DFT results

rev-vdW-DF2 run on orthorhombic ordered W0.5Mo0.5S2 (space group Pmma, No. 51) finished: theoretical density = 6.288 g/cm^3, ⟨d_NN⟩ = 2.412 angstrom, lattice parameter a = 12.38 angstrom, lattice constant b = 3.170 angstrom, lattice parameter c = 5.492 angstrom, mean distance d_avg of the 3 nearest atoms from the S site = 2.413 angstrom
r²SCAN run on CsBiMo2O8 (space group P-3m1) finished: theoretical density = 4.157 g/cm^3, ⟨d_NN⟩ = 1.931 angstrom, lattice parameter a = 6.076 angstrom, lattice parameter c = 8.268 angstrom, mean distance d_avg of the 6 nearest atoms from the Bi site = 2.324 angstrom
PBE run on trigonal CSi3 (space group P3, No. 143) finished: theoretical density = 2.671 g/cm^3, ⟨d_NN⟩ = 1.946 angstrom, lattice parameter a = 6.003 angstrom, lattice parameter c = 5.754 angstrom, mean distance d_avg of the 4 nearest atoms from the C site = 1.898 angstrom
PBE run on tetragonal Al2Sn (space group I4/mmm, No. 139) finished: theoretical density = 4.600 g/cm^3, ⟨d_NN⟩ = 2.916 angstrom, lattice parameter a = 3.072 angstrom, lattice parameter c = 13.21 angstrom, mean distance d_avg of the 12 nearest atoms from the Sn site = 3.177 angstrom
PBEsol run on Pt5Ge2Si3 (space group C2/m) finished: theoretical density = 12.45 g/cm^3, ⟨d_NN⟩ = 2.435 angstrom, lattice parameter a = 13.10 angstrom, lattice constant b = 3.844 angstrom, lattice parameter c = 6.846 angstrom, β (conventional cell) = 111.2 deg
r²SCAN run on W2Si (space group Ibam) finished: theoretical density = 15.18 g/cm^3, ⟨d_NN⟩ = 2.514 angstrom, lattice parameter a = 5.950 angstrom, lattice constant b = 5.950 angstrom, lattice parameter c = 4.893 angstrom, mean distance d_avg of the 6 nearest atoms from the Si site = 2.514 angstrom
PBE run on 4H diamond (carbon) (space group P63/mmc, No. 194) finished: theoretical density = 3.510 g/cm^3, ⟨d_NN⟩ = 1.542 angstrom, lattice parameter a = 2.516 angstrom, lattice parameter c = 8.296 angstrom, shortest C nearest-neighbor distance = 1.542 angstrom [experiment: C (hexagonal diamond, P63/mmc): density 3.51 g/cm³ (theoretical density)]
PBEsol run on hexagonal Li6CSe (space group P-6m2, No. 187) finished: theoretical density = 2.117 g/cm^3
PBE+D3(BJ) run on AlGa3N4 (space group Imm2) finished: theoretical density = 4.641 g/cm^3, ⟨d_NN⟩ = 1.841 angstrom, lattice parameter a = 3.201 angstrom, lattice constant b = 11.80 angstrom, lattice parameter c = 5.536 angstrom, mean distance d_avg of the 3 nearest atoms from the Ga site = 1.855 angstrom
PBEsol run on B1 cesium fluoride, +1.5% equibiaxial strain in (001) finished: theoretical density = 4.667 g/cm^3, ⟨d_NN⟩ = 2.954 angstrom, distance from fluorine to the closest atom in its first coordination shell = 2.954 angstrom, longest F–X distance (X = first-shell neighbor) = 3.024 angstrom, out-of-plane strain ε_⊥ for the (001) orientation = -0.821 % [experiment: unstrained CsF (Fm-3m): density 4.65 g/cm³]
PBEsol run on trigonal TiTaNbC3 (space group P-3m1, No. 164), ordered, space group P-3m1, 0% unlike pairs finished: theoretical density = 9.309 g/cm^3, ⟨d_NN⟩ = 2.192 angstrom, lattice parameter a = 3.113 angstrom, lattice parameter c = 15.21 angstrom
PBEsol run on cubic Rb2AgInF6 (space group Fm-3m, No. 225) finished: theoretical density = 4.784 g/cm^3, ⟨d_NN⟩ = 2.325 angstrom, lattice parameter a = 8.899 angstrom, mean distance d_avg of the 12 nearest atoms from the Rb site = 3.149 angstrom [experiment: a = 8.897 Å (cubic elpasolite)]
PBE run on nickel titanium austenite finished: theoretical density = 6.492 g/cm^3, ⟨d_NN⟩ = 2.606 angstrom, lattice parameter a = 3.010 angstrom, mean distance d_avg of the 8 nearest atoms from the Ni site = 2.606 angstrom [experiment: density 6.45 g/cm³ (austenite), a = 3.007 Å (B2)]
PBEsol run on cubic rubidium hexafluoronickelate(IV) (space group Fm-3m, No. 225) finished: theoretical density = 3.854 g/cm^3, ⟨d_NN⟩ = 2.056 angstrom, lattice parameter a = 8.397 angstrom, mean distance d_avg of the 12 nearest atoms from the Rb site = 2.985 angstrom [experiment: a = 8.462 Å (diffraction)]
PBEsol run on monoclinic AsGa2AlN4 (space group Pm, No. 6) finished: theoretical density = 5.232 g/cm^3, ⟨d_NN⟩ = 1.907 angstrom, lattice parameter a = 5.334 angstrom, lattice constant b = 3.129 angstrom, lattice parameter c = 5.690 angstrom, β (conventional cell) = 96.30 deg
PBEsol run on L12 PtFe3 (space group Pm-3m, No. 221) finished: theoretical density = 12.11 g/cm^3, ⟨d_NN⟩ = 2.600 angstrom, lattice parameter a = 3.678 angstrom, mean distance d_avg of the 12 nearest atoms from the Fe site = 2.600 angstrom [experiment: a = 3.73 Å (L1_2 cubic)]
r²SCAN run on Ta6C5 (space group C2/m) finished: theoretical density = 14.39 g/cm^3, ⟨d_NN⟩ = 2.156 angstrom, lattice parameter a = 5.452 angstrom, lattice constant b = 9.455 angstrom, lattice parameter c = 5.447 angstrom, β (conventional cell) = 109.7 deg
rev-vdW-DF2 run on hexagonal germanium monosulfide (space group P63mc, No. 186) finished: theoretical density = 3.443 g/cm^3, ⟨d_NN⟩ = 2.476 angstrom, lattice parameter a = 4.578 angstrom, lattice parameter c = 5.563 angstrom, shortest Ge nearest-neighbor distance = 2.476 angstrom [experiment: GeS (amorphous): density 3.31 g/cm³]
PBEsol run on tetragonal WReO6 (space group P4/mmm, No. 123) finished: theoretical density = 7.122 g/cm^3, ⟨d_NN⟩ = 1.884 angstrom
PBEsol run on half-Heusler NbCoSb (space group F-43m, No. 216), +2.4% equibiaxial strain in (001) finished: theoretical density = 8.595 g/cm^3, ⟨d_NN⟩ = 2.581 angstrom, distance from cobalt to the closest atom in its first coordination shell = 2.581 angstrom, longest Co–X distance (X = first-shell neighbor) = 2.581 angstrom, out-of-plane strain ε_⊥ for the (001) orientation = -1.767 % [experiment: unstrained NbCoSb (half-Heusler, F-43m): density 8.853 g/cm³ (polycrystal, from lattice constant, hot pressed at 1000 C, X-ray density)]
PBEsol run on InAl6P2Sb5 (space group R3m) finished: theoretical density = 4.114 g/cm^3, ⟨d_NN⟩ = 2.559 angstrom, lattice parameter a = 4.255 angstrom, lattice parameter c = 73.19 angstrom, mean distance d_avg of the 4 nearest atoms from the Al site = 2.591 angstrom
r²SCAN run on monoclinic Nb7NiSi8 (space group Pm, No. 6) finished: theoretical density = 6.477 g/cm^3, ⟨d_NN⟩ = 2.468 angstrom, lattice parameter a = 6.447 angstrom, lattice constant b = 3.703 angstrom, lattice parameter c = 10.03 angstrom, β (conventional cell) = 91.33 deg
PBEsol run on trigonal Au3Sb4Sn2 (space group P-3m1, No. 164) (remark: doubtful) finished: theoretical density = 9.533 g/cm^3
PBE+D3(BJ) run on tetragonal magnesium hafnate (space group P4mm, No. 99) finished: theoretical density = 6.038 g/cm^3, ⟨d_NN⟩ = 2.015 angstrom, lattice parameter a = 3.956 angstrom, mean distance d_avg of the 5 nearest atoms from the Hf site = 2.026 angstrom
PBE run on indium(III) nitride finished: theoretical density = 6.691 g/cm^3, ⟨d_NN⟩ = 2.180 angstrom, lattice parameter a = 3.575 angstrom, lattice parameter c = 5.778 angstrom, mean distance d_avg of the 4 nearest atoms from the In site = 2.182 angstrom [experiment: density 6.89 g/cm³ (hexagonal), a = 3.54, c = 5.71 Å (wurtzite)]
PBE run on HfTi3O8 (space group P-4m2) finished: theoretical density = 5.970 g/cm^3, ⟨d_NN⟩ = 1.940 angstrom, lattice parameter a = 3.449 angstrom, lattice parameter c = 10.52 angstrom, mean distance d_avg of the 4 nearest atoms from the Ti site = 1.925 angstrom
PBE run on rhombohedral Na2TaNbO6 (space group R3, No. 146) finished: theoretical density = 5.629 g/cm^3, ⟨d_NN⟩ = 2.026 angstrom, lattice parameter a = 5.544 angstrom, lattice parameter c = 13.82 angstrom, mean distance d_avg of the 6 nearest atoms from the Na site = 2.522 angstrom
PBEsol run on cubic Cd2ZrSiO6 (space group Fm-3m, No. 225) finished: theoretical density = 6.607 g/cm^3, ⟨d_NN⟩ = 1.981 angstrom, lattice parameter a = 7.620 angstrom, mean distance d_avg of the 6 nearest atoms from the Zr site = 2.042 angstrom
rev-vdW-DF2 run on tetragonal ferrous sulfide (space group P4/nmm, No. 129) finished: theoretical density = 4.607 g/cm^3, ⟨d_NN⟩ = 2.165 angstrom, lattice parameter a = 3.571 angstrom, lattice parameter c = 4.969 angstrom, mean distance d_avg of the 4 nearest atoms from the S site = 2.165 angstrom [experiment: density 4.3 g/cm³ (mackinawite, natural mineral, minor Ni, calculated from X-ray cell), a = 3.68, c = 5.031 Å (PbO structure)]
r²SCAN run on cubic Mg2LiGe (space group F-43m, No. 216) finished: theoretical density = 2.875 g/cm^3, ⟨d_NN⟩ = 2.886 angstrom, lattice parameter a = 6.665 angstrom, mean distance d_avg of the 8 nearest atoms from the Li site = 2.886 angstrom
PBE run on rhombohedral FeCo3O8 (space group R-3, No. 148) finished: theoretical density = 6.114 g/cm^3, ⟨d_NN⟩ = 1.886 angstrom, lattice parameter a = 6.522 angstrom, lattice parameter c = 7.978 angstrom, mean distance d_avg of the 4 nearest atoms from the O site = 1.994 angstrom
PBEsol run on Mo (space group Fm-3m) finished: theoretical density = 10.22 g/cm^3, ⟨d_NN⟩ = 2.804 angstrom, lattice parameter a = 3.965 angstrom, mean distance d_avg of the 12 nearest atoms from the Mo site = 2.804 angstrom [experiment: Mo (cubic, Im-3m): density 10.2 g/cm³]